Computed values

NbSSe [P-6m2], ordering with P-6m2 symmetry, 30% of pairs unlike by GFN1-xTB (tight binding) => DOS within ~0.4 eV of EF 1.072 states/eV per atom
chalcopyrite AgAlSe2 [I-42d] by r2SCAN => minimum optical phonon frequency ω_min at the Γ point (imaginary modes negative) 27.73 cm^-1
HgCdTe2 [R3m] by MACE-MPA-0 (machine-learned potential) => average volume per atom 36.9 Å3/atom
MgGeN₂ (magnesium germanium nitride) [R3m], +1% equibiaxial strain in (0001) by LDA => elastic strain energy 2.503 meV atom⁻¹, average of the two in-plane principal stresses (tension taken as positive) 3.352 GPa
ZrNF [P4/nmm] by GW (G0W0@PBE) => calculated E_gap 3.21 eV
InGa3O6 [Cm], +1% biaxial strain in the (010) plane by HSE06@PBE => calculated E_gap 3.18 eV; vs observed: In0.5Ga1.5O3 (alloy, monoclinic beta-Ga2O3 type (dominant), C2/m): band gap = 4.55 eV (film)
GaTe (gallium monotelluride), 2D sheet, +1.5% in-plane uniaxial strain perpendicular to the shortest lattice vector by PBE => ionization energy 5.28 eV
ordered Sn₀.₅Si₀.₅O₂ [F-43m] by PBE => bulk elastic modulus 96 GPa
Ba3N [P63/mcm], -0.5% uniaxial strain along [0001] by PBE+D3 => average volume per atom 44.6 Å3/atom
B1 strontium monoxide by LAK => calculated direct gap Eg,dir 3.944 eV; vs observed: smallest direct gap = 5.79 eV (NaCl structure, 2 K, at X)
ordered TaSi₀.₅Ge₀.₅ [Pmmm], pressurized to 1.5 GPa by PBE => DOS within ~0.2 eV of EF 0.425 states/eV per atom, avg. Fermi velocity vF 7.793 10⁵ m/s
LaLuAl₂O₆ [P-3m1] by PBEsol => calculated direct gap Eg,dir 3.646 eV
CoIr₂Si₆ [I4/mmm] by PET-OMat-S (machine-learned potential) => average volume per atom 14.7 Å3/atom
RbVBr₃ [P6₃/mmc], with the lattice vectors of RbVCl₃ by PBEsol => DOS within ~0.2 eV of EF 0.114 states/eV per atom, electron spin polarization in an energy window around EF -0.25 %
NbWS₄ [Cm], -1% equibiaxial strain in (100) by r2SCAN+D3(BJ) => d_max from S to its first coordination shell 2.462 Å, out-of-plane strain ε⊥ for the (100) orientation 0.303 %
AlZrCN [P4/mmm] by PBEsol => minimum optical phonon frequency ω_min at the Γ point (imaginary modes negative) 95.86 cm^-1
In₂GaAlO₆ [R3], uniaxially strained by +2% along [0001] by PBEsol => average lateral strain -0.385 %
β-trisilicon tetranitride, initialized in the P63 phase by SevenNet-l3i5 (machine-learned potential) => c44 97.89 GPa, energy relative to the P63/m phase 0.00 meV atom⁻¹; vs observed: C44 = 120 GPa (β, single crystal, single-crystal grains in sintered ceramic)
Hg4Se3S [P-43m] by PBE => calculated E_gap 0.00 eV
Be₃CdS₂Te₂ [R3m] by B3LYP => calculated E_gap 2.62 eV
SiO₂ (silicon(IV) oxide) [Pna2₁], +3% equibiaxial strain in (001) by PBE => effective mass of electrons 0.56 m₀; vs observed: SiO2 (amorphous): electron mass = 0.5 m_e (film, tunnelling effective mass, thermally grown thin oxide, Fowler-Nordheim tunnelling)
Ni₃Cu₃Sn₂ [Pmm2], -0.5% equibiaxial strain in (001) by TPSS => calculated E_gap 0.00 eV
TaNbCN [P4/mmm] by LDA => DOS within ~0.2 eV of EF 0.394 states/eV per atom, avg. Fermi velocity vF 8.460 10⁵ m/s
Ti₂TaMoSe₈ [Pmm2], (010)-plane biaxial strain: +2.4%, cell clamped out of plane by rev-vdW-DF2 => average distance from each atom to its closest neighbor 2.589 Å, shortest bond length from Se to its first coordination sphere 2.586 Å, d_max from Se to its first coordination shell 2.622 Å
MnReS₄ [P-1], uniaxially strained by -0.75% along [001] by PBE+D3(BJ) => unit-cell parameter a 6.186 Å, b-axis lattice constant 6.213 Å, unit-cell parameter c 6.285 Å, density 6.099 g/cm³, average distance from each atom to its closest neighbor 2.283 Å, shortest bond length from S to its first coordination sphere 2.232 Å
BiFeO₃ (bismuth iron oxide) [R3c], ferromagnetic (0001) sheets with alternating magnetization by PBE => largest local magnetic moment (spin contribution) 3.639 μB; vs observed: BiFeO3 (rhombohedrally distorted perovskite, R3c): ordered moment = 4.11 μB (single crystal, for Fe)
WTaS₃Se [Cm] by LDA (remark: doubtful: it includes the strain energy of another functional's geometry) => E_form -1.14 eV per atom
Al₁₃Os₄ [C2/m], uniaxially strained by +1.5% along [100] by PW91 => DOS within ~0.4 eV of EF 0.248 states/eV per atom
MgZnHF₃ [Cmcm] by PBEsol => calculated direct gap Eg,dir 5.168 eV
TiTaC₂ [P4/mmm] by TPSS => DOS within ~0.2 eV of EF 0.299 states/eV per atom, avg. Fermi velocity vF 6.941 10⁵ m/s
InB₂N₃ [Cm], [100]–[010] shear strain: +4.5% by PBE => elastic strain energy 9.660 meV atom⁻¹, shear stress τ 6.210 GPa
TiSiC2 [P3m1], on the lattice of HfSiC2 by LAK => calculated E_gap 1.34 eV